| Compound | Symmetry | Theory | Volume per atom [Å³/atom] | measured |
|---|---|---|---|---|
| monoclinic Ca2Mo2Si2C | C2/m | r2SCAN | 18.2 | - |
| monoclinic Y6GeTe5 | C2/m | r²SCAN+rVV10 | 28.5 | - |
| tetragonal lanthanum sulfide chloride | P4/nmm | r²SCAN+rVV10 | 27.0 | LaSCl (Pbcm): volume 28.01 Å³/atom (diffraction) |
| monoclinic Ba2Pd2In3 | C2/m | r2SCAN | 27.6 | - |
| HfTi2C | Cmmm | r2SCAN | 15.6 | - |
| orthorhombic SrYZn10 | Pmmm | r2SCAN | 17.3 | - |
| hexagonal CaLaCu4Si2 | P-6m2 | r2SCAN | 18.2 | - |
| C14H24N6Rb2 | P-1 | r²SCAN+rVV10 | 8.8 | volume 9.30 Å³/atom (150 K, diffraction) |
| monoclinic LaYRu | P2_1/c | r2SCAN | 29.3 | - |
| monoclinic Ru2Zn6Ga | C2/m | r2SCAN | 13.8 | - |
| K2NbBr4F2 | C2/m | r²SCAN+rVV10 | 26.7 | - |
| Ti2Se3 | P-31c | r2SCAN | 20.5 | - |